Computed values

crystal & space group & measured & theory & remark & atomic volume [Å3/atom] \\
\hline
In3GaN2As2 & Cm & - & PET-OMAD-S+D3(BJ) (machine-learned potential) & - & 19.2 \\
WZnAl₂ & I4̄m2, tetragonal & - & r2SCAN & - & 14.5 \\
Cd₂Si₂SbPAs₂ & C2, monoclinic & - & HSE06 & - & 24.6 \\
U2RhC2 & I4/mmm & - & r2SCAN & doubtful & 15.2 \\
MgPdAg₄Au₂ & Fmmm, orthorhombic & - & PBEsol & - & 16.5 \\
In₂GaSb₃ & Imm2, orthorhombic & - & r2SCAN & - & 33.0 \\
Sc₆SbSe₅ & C2/m, monoclinic & - & PET-OMat-S (machine-learned potential) & - & 21.4 \\
MgSeO3 & Pnma & - & HSE06 & - & 11.4 \\
Cu4MoW3O14 & P1 & - & PBEsol & - & 12.1 \\
HgN₂ & C2/m, monoclinic & - & SOGGA & doubtful & 23.3 \\
β-Y₂NCl₃ & C2/m, monoclinic & volume = 21.86 Å³/atom (diffraction) & SevenNet-l3i5+D3(BJ) (machine-learned potential) & - & 22.2 \\
BaSr₂Ag₃O₆ & C2/m, monoclinic & - & BEEF-vdW & - & 16.3 \\
V₃Se₄ & C2/m, monoclinic & volume = 18.24 Å³/atom (diffraction) & r2SCAN & - & 18.2 \\
Hg₄SrZn₃O₈ & R3̄m, rhombohedral & - & r2SCAN & - & 14.9 \\
TiNb2 & I4/mmm & - & r2SCAN & - & 17.7 \\
Ni₃Pt₅Si₈Ge₈ & I4/mmm, tetragonal & - & MACE-MPA-0 (machine-learned potential) & - & 16.6 \\